Computed values

When orthorhombic CuLuSrTe3 in Cmcm is calculated with r²SCAN+rVV10, the compression modulus is 45 GPa.

When LiMnTe2 in Fd-3m is calculated with r²SCAN, the compression modulus is 39 GPa.

When monoclinic Mn3N2Ni3 in C2 is calculated with r²SCAN, the compression modulus is 121 GPa.

When cubic Co2LiV in Fm-3m is calculated with GGA-PBEsol, the compression modulus is 187 GPa.

When tetragonal AgAlHg6Te8 in P-42m is calculated with r²SCAN+rVV10, the compression modulus is 44 GPa.

When orthorhombic AlLiN4W2 in Pnnm is calculated with r²SCAN, the compression modulus is 288 GPa.

When cubic iron germanide is calculated with GGA-PBEsol, the compression modulus is 188 GPa. As measured, it has a bulk modulus of 147 GPa (cubic B20, 82 K, high-pressure synchrotron powder diffraction).

We ran r²SCAN+U on orthorhombic erbium manganite and found that its compression modulus is 181 GPa.

We ran r²SCAN on MgPt3O4 in Cmmm and found that its compression modulus is 178 GPa.

We ran r²SCAN on orthorhombic FeLuSi2 in Cmcm and found that its compression modulus is 122 GPa.

We ran r²SCAN on SrSiH6 in C2/c and found that its compression modulus is 40 GPa.

We ran r²SCAN on cubic Ga8Ho3InRu3 in Pm-3m and found that its compression modulus is 124 GPa.

We ran GGA-PBEsol on tetragonal Mn3NRu in P-4m2 and found that its compression modulus is 202 GPa.

We ran r²SCAN on triclinic Be2O7Sb2 in P-1 and found that its compression modulus is 170 GPa.

We ran r²SCAN on orthorhombic CrMn3NaTe5 in Ama2 and found that its compression modulus is 49 GPa.

We ran r²SCAN on rhombohedral Mn8SiV7 in R-3m and found that its compression modulus is 101 GPa.

When stannite copper cobalt germanium sulfide is calculated with r²SCAN, the compression modulus is 84 GPa.

When tetragonal Mn3Te4Zn in I-42m is calculated with r²SCAN+rVV10, the compression modulus is 45 GPa.

When hexagonal CaMgMo2N4 in P6_3/mmc is calculated with r²SCAN, the compression modulus is 247 GPa.

We ran r²SCAN on orthorhombic B19Ba3O7 in Pmn2_1 and found that its compression modulus is 151 GPa.

We ran r²SCAN on V8Cr4CoNi3 in Cmmm and found that its compression modulus is 188 GPa.

We ran GGA-PBEsol on orthorhombic N3Sc2V in Immm and found that its compression modulus is 233 GPa.

When cubic Al6Fe5Si2 in I-43m is calculated with r²SCAN, the compression modulus is 137 GPa.

When cubic CuLiMn3O8Zn in P2_13 is calculated with r²SCAN+U, the compression modulus is 164 GPa.

We ran r²SCAN on tetragonal BeSi4V in I4/mcm and found that its compression modulus is 111 GPa.

When CdZn2BAs4 in I-42m is calculated with r²SCAN+rVV10, the compression modulus is 73 GPa.

When tetragonal CoZn in P4/nmm is calculated with r²SCAN, the compression modulus is 126 GPa.

We ran r²SCAN on monoclinic CrS (chromium(II) sulfide) in C2/c and found that its compression modulus is 72 GPa.

When NiMn2O4 in Cm is calculated with r²SCAN+U, the compression modulus is 174 GPa. In experiments on NiMn2O4 (Fd-3m), the bulk modulus is 206 GPa.

When tetragonal Si16TaW7 in I4/mmm is calculated with r²SCAN, the compression modulus is 229 GPa.

We ran r²SCAN+U on rhombohedral MnO2V in R-3m and found that its compression modulus is 173 GPa.

We ran r²SCAN on tetragonal Ca3Co4LaN4 in P-42m and found that its compression modulus is 108 GPa.